Simulation summary

r2SCAN meta-GGA gives K<sub>2</sub>ClBr (R-3m) a V/N of 34 Å^3/atom.

AM05 predicts that Au2Cu3 (I4/mmm) has a computed band gap of 0.0 eV.

SevenNet-l3i5 (machine-learned potential) predicts that TaAgCu4 (F-43m) has a bulk modulus B of 162 GPa.

DFT-LDA gives CdZn<sub>2</sub>STe<sub>2</sub> (C222) an average DOS within approximately ±0.2 eV of the Fermi level of 0.021 states/eV per atom.

DFT (PBEsol) predicts that MgTiCu<sub>4</sub> (F-43m) has a lowest ω<sub>opt</sub>(Γ) (< 0 if imaginary) of 99.32 cm⁻¹, an electron-phonon coupling parameter of 0.196 and an electron mean free path λ (300 K) of 7.877 nm.

WC predicts that RbCdClBr2 (P21/m) has a formation enthalpy of -1.5 eV/atom.

PET-OMAD-S (machine-learned potential) gives HfZrO4 (Pmn21) (-1.5% uniaxial strain along [100]) a ΔE vs. the undeformed cell of 1.918 meV per atom and a uniaxial stress (tension positive) of -4.241 GPa.

r2SCAN+rVV10 gives NiPt<sub>3</sub> (Pm-3m) (same cell size and shape as TaPt<sub>3</sub>) (remark: doubtful) a spin polarization near the Fermi level of -49.47 %.

Experiment gives unstrained CuAlO2 (delafossite 3R, R-3m) a highest zone-centre phonon of 773 cm⁻¹ (powder, 300 K, Raman spectroscopy). r2SCAN meta-GGA gives delafossite CuAlO<sub>2</sub> (R-3m) (under biaxial strain of -3% in the (11-20) plane) (remark: without LO-TO splitting) a maximum zone-center phonon frequency (no LO-TO splitting) of 846 cm⁻¹.

HSE06 hybrid DFT predicts that SrY2Te4 (P2/m) has a V/N of 37 Å^3/atom.

r2SCAN meta-GGA predicts that Pb<sub>2</sub>HgZn<sub>3</sub>O<sub>6</sub> (P3m1) has a formation enthalpy of -1.1 eV/atom.

SevenNet-l3i5 (machine-learned potential) gives Sr<sub>2</sub>YAlAg<sub>2</sub>Se<sub>6</sub> (Cm) a V/N of 25 Å^3/atom.

PET-OMAD-S (machine-learned potential) gives HfNbVN<sub>3</sub> (Cm) a formation enthalpy of -1.4 eV/atom.

HSE06 hybrid DFT predicts that RbNaCdSnS<sub>4</sub> (I-4) has a V/N of 28 Å^3/atom.

PET-OMat-S (machine-learned potential) predicts that beta-Ga<sub>2</sub>Se<sub>3</sub> (under biaxial strain of +1.5% in the (010) plane) has a ΔE vs. the undeformed cell of 2.695 meV per atom and a ⟨σ<sub>∥</sub>⟩ (tension positive) of 1.050 GPa.

HSE06 hybrid DFT gives Cd<sub>2</sub>GeSiAsP<sub>3</sub> (P1) a computed band gap of 1.9 eV.

EAM (force field) gives Ti<sub>3</sub>Ta<sub>6</sub>MoW<sub>2</sub> (Immm) a G<sub>H</sub> of 74.33 GPa, a Young's modulus E in the Hill approximation of 196.6 GPa, a highest phonon frequency at q = 0 for the cell used in the calculation of 258.5 cm⁻¹, an enthalpy of mixing ΔH<sub>mix</sub> from the Immm end members TiTa<sub>2</sub>Mo and TiTa<sub>2</sub>W of -0.536 meV per atom, a Poisson's ratio from the Hill-averaged bulk and shear moduli of 0.322 and a longitudinal sound velocity v<sub>l</sub> (polycrystalline) of 4.567 km/s.

DFT (PBEsol) gives Au<sub>2</sub>Al (Fm-3m) a V/N of 18 Å^3/atom.

PET-OMat-S (machine-learned potential) predicts that In<sub>4</sub>NAs<sub>3</sub> (Pmm2) has a lowest ω<sub>opt</sub>(Γ) (< 0 if imaginary) of 42.42 cm⁻¹.

DFT (PBEsol) gives LuTaAs<sub>2</sub> (P6<sub>3</sub>/mmc) a formation enthalpy of -0.9 eV/atom.

r2SCAN meta-GGA predicts that ZnCdSi<sub>2</sub>As<sub>4</sub> (I-4) has a lowest ω<sub>opt</sub>(Γ) (< 0 if imaginary) of 63.44 cm⁻¹, an orientation-averaged phonon thermal conductivity at room temperature of 10.87 W/(m K), a lattice thermal conductivity κ<sub>⊥</sub> (normal to c) at room temperature of 11.17 W/(m K), a κ<sub>L</sub> along the c axis at room temperature of 10.28 W/(m K) and an average lattice thermal conductivity of the isotopically pure crystal at room temperature of 11.16 W/(m K).

r2SCAN meta-GGA predicts that BaIn2O4 (Fd-3m) (at 6 GPa) (remark: without LO-TO splitting) has a maximum zone-center phonon frequency (no LO-TO splitting) of 630 cm⁻¹.

MACE-MPA-0 (machine-learned potential) gives Al<sub>4</sub>NPAs<sub>2</sub> (Pm) a lowest ω<sub>opt</sub>(Γ) (< 0 if imaginary) of 77.27 cm⁻¹.

DFT (PBEsol) gives Cs<sub>2</sub>Pb<sub>2</sub>STe<sub>2</sub> (C2/m) a hole effective mass m<sub>h</sub>* harmonically averaged over directions of 1.117 m_0, a G<sub>H</sub> of 3.73 GPa, a Young's modulus E in the Hill approximation of 10.23 GPa, a Poisson's ratio from the Hill-averaged bulk and shear moduli of 0.373, a longitudinal sound velocity v<sub>l</sub> (polycrystalline) of 1.845 km/s and a transverse acoustic velocity v<sub>T</sub> in polycrystalline form of 0.831 km/s.

PET-OMat-S (machine-learned potential) gives TiPt<sub>2</sub>Ag (I4/mmm) a V/N of 16 Å^3/atom.

r2SCAN+D3(BJ) predicts that HfTeSe (C2/m) (under an applied pressure of 2 GPa) (remark: without LO-TO splitting) has a maximum zone-center phonon frequency (no LO-TO splitting) of 212 cm⁻¹.

In the lab, RuSb2 (Pnnm) shows a density of 9.18 g/cm³ (loellingite, 298 K) and a = 5.951, b = 6.674, c = 3.179 Å (diffraction, on the paper's own axes). r2SCAN meta-GGA predicts that marcasite-type RuSb2 (Pnnm) has a density ρ of 8.870 g/cm^3, a mean NN distance of 2.645 Å, a lattice parameter a of 5.980 Å, a b of 6.715 Å, a c lattice constant of 3.213 Å and an average Sb-site bond length (first coordination sphere) of 2.645 Å.

HISS gives MnPt<sub>8</sub> (I4/mmm) an average DOS within approximately ±0.2 eV of the Fermi level of 0.408 states/eV per atom, a spin polarization near the Fermi level of -16.46 % and a highest spin moment of any atom of 4.386 μ_B.

PET-MAD-S 1.6 (machine-learned potential) predicts that Ga<sub>2</sub>GeSe (I-42d) has a c<sub>44</sub> of 38.50 GPa, a Poisson's ratio from the Hill-averaged bulk and shear moduli of 0.284, a longitudinal sound velocity v<sub>l</sub> (polycrystalline) of 4.466 km/s, a transverse acoustic velocity v<sub>T</sub> in polycrystalline form of 2.452 km/s and a Debye temperature Θ<sub>D</sub> from the average sound velocity of 283.2 K.

HISS predicts that Mg<sub>2</sub>C<sub>3</sub> (Pnnm) ([001]–[010] shear strain: +6.75%) has a computed band gap of 2.8 eV.

r2SCAN meta-GGA gives LiYC (F-43m) a formation enthalpy of -0.3 eV/atom.

In the lab, unstrained SrO (rock-salt, Fm-3m) shows a band gap of 5.9 eV. HSE06 hybrid DFT predicts that SrO (P6<sub>3</sub>/mmc) (same cell size and shape as BaO) has a computed band gap of 3.4 eV.